Computed values

We ran HSE06 on monoclinic CaCuF$_4$ (P2$_1$/c) and found that its lowest ω$_{opt}$(Γ) (< 0 if imaginary) is 57.59 cm-1.

We ran LDA on monoclinic Ca$_2$PbCl$_6$ (C2/m) (same cell size and shape as Ca$_2$PbBr$_6$) and found that its theoretical electronic band gap is 3.69 eV.

When tetragonal Y$_2$O$_2$ClI (P4mm) is calculated with r²SCAN, the average volume per atom is 21.4 Å3/atom.

We ran PBEsol on LiO (P-6m2) and found that its lowest ω$_{opt}$(Γ) (< 0 if imaginary) is 224.1 cm-1.

Experiment gives BN (hexagonal (layered), P63/mmc) a smallest direct gap of 6.42 eV (film, 300 K, photocurrent excitation spectroscopy). When w-BN (P6$_3$mc) ([11$\bar{2}$0], [1$\bar{1}$00] shear strain component = +0.75%) is calculated with non-SCC DFTB (tight binding), the theoretical minimum direct energy gap is 8.768 eV.

We ran PBEsol on tetragonal TiPtRhZn (I$\bar{4}$m2) and found that its room-temperature resistivity is 10.3 μΩ-cm.

When orthorhombic LiPr$_2$S$_3$H (Immm) is calculated with MACE-MPA-0 (machine-learned potential), the average volume per atom is 19.1 Å3/atom.

We ran HSE06 on tetragonal Pt$_2$CuAl (I4/mmm) and found that its mean density of states in a window of roughly ±0.2 eV centred on E$_F$ is 0.180 states/eV per atom, its ⟨v$_F$⟩ is 12.35 10⁵ m/s, its Voigt–Reuss–Hill shear modulus is 80.54 GPa, its Hill-averaged Young's modulus is 214.2 GPa, its elastic stiffness c11 is 296.5 GPa and its elastic stiffness c12 is 163.7 GPa.

When rhombohedral In$_3$GaAlSb$_5$ (R3m) is calculated with HSE12s+SOC, the average volume per atom is 32.6 Å3/atom.

When monoclinic Ti$_2$MoGa$_2$ (C2/m) is calculated with r²SCAN, the electron-phonon coupling constant λ is 0.545 and the electron mean free path at room temperature is 3.646 nm.

We ran CHGNet 0.3.0 (machine-learned potential) on orthorhombic Sr$_2$CoO$_3$ (Immm) and found that its Voigt–Reuss–Hill shear modulus is 31.14 GPa, its Hill-averaged Young's modulus is 81.09 GPa, its Poisson's ratio from the Hill-averaged bulk and shear moduli is 0.302, its longitudinal wave velocity of the polycrystalline aggregate is 4.610 km/s, its v$_t$ (polycrystal) is 2.454 km/s and its Debye temperature derived from elastic moduli is 330.2 K.

We ran HSE06 on La3SnO (Pm-3m) (+1.6% biaxial strain in the (001) plane, other dimensions held) and found that its mean density of states in a window of roughly ±0.2 eV centred on E$_F$ is 0.789 states/eV per atom, its total energy per atom referenced to zero strain is 6.771 meV atom⁻¹ and its mean in-plane stress σ$_∥$ (positive = tensile) is 2.549 GPa.

Experimentally, WP (Pnma) has a volume of 14.39 Å³/atom (diffraction). When MnP-type WP is calculated with r2SCAN+SOC, the average volume per atom is 14.5 Å3/atom.

When hexagonal TaTi$_2$C (P6$_3$/mmc) is calculated with optB88-vdW, the mean density of states in a window of roughly ±0.2 eV centred on E$_F$ is 0.953 states/eV per atom.

When trigonal Zr$_3$S$_5$Te (P3m1) (+3% [11$\bar{2}$0] uniaxial strain) is calculated with HSE06+D3(BJ), the theoretical electronic band gap is 0.00 eV.

We ran PBEsol on orthorhombic ScHfNi$_2$ (Cmmm) and found that its average volume per atom is 15.4 Å3/atom.

We ran PBEsol on tetragonal AgCu$_2$PSe$_4$ (I$\bar{4}$2m) and found that its elastic stiffness c44 is 24.74 GPa, its Poisson's ratio from the Hill-averaged bulk and shear moduli is 0.366, its longitudinal wave velocity of the polycrystalline aggregate is 4.144 km/s, its v$_t$ (polycrystal) is 1.904 km/s and its Debye temperature derived from elastic moduli is 230.8 K.

When tetragonal Ga$_4$Al$_2$P$_3$As$_3$ (P$\bar{4}$m2) (+4.5% [100] uniaxial strain) is calculated with r2SCAN+D4 (remark: doubtful), the static dielectric constant is 11.8.

When monoclinic Na$_2$H$_2$Cl$_3$F (Pm) is calculated with r2SCAN+D3(BJ)-ATM, the average volume per atom is 18.4 Å3/atom.

When trigonal Ta$_2$Si$_3$C$_5$ (P3m1) (-1.5% [0001] uniaxial strain) is calculated with rSCAN, the mean density of states in a window of roughly ±0.2 eV centred on E$_F$ is 0.268 states/eV per atom.

We ran PET-OMAD-S (machine-learned potential) on trigonal Cd$_5$ZnSe$_2$Te$_4$ (P3m1) and found that its elastic stiffness c44 is 12.48 GPa, its Poisson's ratio from the Hill-averaged bulk and shear moduli is 0.352, its longitudinal wave velocity of the polycrystalline aggregate is 3.323 km/s, its v$_t$ (polycrystal) is 1.589 km/s and its Debye temperature derived from elastic moduli is 169.1 K.

When tetragonal ordered HgS$_{0.75}$Se$_{0.25}$ (I4/mmm) is calculated with optB88-vdW, the mean density of states in a window of roughly ±0.2 eV centred on E$_F$ is 0.517 states/eV per atom, the Voigt–Reuss–Hill shear modulus is 19.77 GPa, the Hill-averaged Young's modulus is 53.85 GPa, the elastic stiffness c11 is 89.19 GPa, the elastic stiffness c12 is 52.59 GPa and the elastic stiffness c13 is 51.67 GPa.

When In3AlSb2Te6 (C2/m) is calculated with HSE06, the theoretical electronic band gap is 0.00 eV.

When tetragonal Y$_2$RhNi (P4/mmm) is calculated with MS-PBEl, the ⟨v$_F$⟩ is 4.969 10⁵ m/s.